DFT results

When KS (space group P-6m2) is calculated with DFT-PBEsol, the calculated E_gap is 1.2 eV.
When CaNiZn (space group Imma) (on the lattice of CaNiAu) is calculated with DFT-PBEsol, the calculated E_gap is 0.0 eV.
When Mg1 Se1 Te4 Zn4 (space group R3m) is calculated with r2SCANh, the calculated E_gap is 1.8 eV.
When Co2 Nb1 Ru1 (space group P4/mmm) (on the lattice of VRuCo2) is calculated with LDA (VWN), the calculated E_gap is 0.0 eV.
We ran HSE06+D3(BJ) on S4 Se6 Sn4 Ti1 (space group P3m1) (+2.25% biaxial strain in the (0001) plane, other dimensions held) and found that its calculated E_gap is 0.9 eV.
When Cu3 Mg2 S4 Te1 (space group R3m) (-1.5% uniaxial strain along [0001]) is calculated with DFT-PBEsol, the calculated E_gap is 0.0 eV.
We ran GFN1-xTB (tight binding) on C1 Ge1 Si2 (space group P-4m2) (at 5 GPa) and found that its calculated E_gap is 0.0 eV.
We ran RS-DDH+SOC on In2 Mg1 S4 (space group P-42m) (on the lattice of MgIn2Se4) and found that its calculated E_gap is 2.8 eV.
When Ga1 Lu2 Pt2 (space group C2/m) is calculated with HISS, the calculated E_gap is 0.0 eV.
When BaCaTe2 (space group P4/mmm) (on the lattice of SrCaTe2) is calculated with hybrid DFT (HSE06), the calculated E_gap is 2.1 eV.
As measured, Te1 Zn1 (zincblende, F-43m) has a band gap of 2.28 eV (300 K). When Te1 Zn1 (space group R-3m) is calculated with HSE06+D3(BJ), the calculated E_gap is 1.7 eV.
When As1 Ga2 In2 P3 (space group Cmm2) is calculated with r2SCAN+SOC, the calculated E_gap is 1.0 eV.
We ran DFT (LDA) on Al1 Au1 Zr1 (space group F-43m) and found that its calculated E_gap is 0.5 eV.
We ran hybrid DFT (HSE06) on Ac2 S2 Te1 (space group P-3m1) and found that its calculated E_gap is 3.1 eV.
We ran mTASK on As2 Ga5 N3 (space group R3m) and found that its calculated E_gap is 0.0 eV.
When PdCu5 (space group P-62m) is calculated with HSE03, the calculated E_gap is 0.0 eV.
When Ge4 Hf3 Sb4 Zr1 (space group I4mm) (at 2 GPa) is calculated with DFT-PBEsol, the calculated E_gap is 0.0 eV.
Measurements on unstrained SnSe2 (1T layered hexagonal (trigonal), P-3m1) find a band gap of 1.0 eV (optical absorption). We ran GW (G₀W₀@HSE06) on CdI2-type SnSe2 (+1.5% uniaxial strain along [1-100]) and found that its calculated E_gap is 1.4 eV.
When La2PtPdP2 (space group P-6m2) is calculated with DFT (LDA), the calculated E_gap is 0.0 eV.
We ran DFT (r2SCAN) on In1 Ti3 (space group P4/mmm) and found that its calculated E_gap is 0.0 eV.
We ran hybrid DFT (HSE06) on InGaB2As3Sb (space group Cm) (remark: doubtful) and found that its calculated E_gap is 0.3 eV.
We ran GW (G₀W₀@HSE06) on Ba3 O6 W1 (space group R-3) and found that its calculated E_gap is 4.9 eV.
When Sc2SbAsO6 (space group R3m) (+0.8% biaxial strain in the (10-10) plane) is calculated with DSH, the calculated E_gap is 6.2 eV.
We ran DFT (LDA) on Bi2 K1 Rb1 Zn2 (space group P-3m1) (on the lattice of RbKZn2Sb2) and found that its calculated E_gap is 0.0 eV.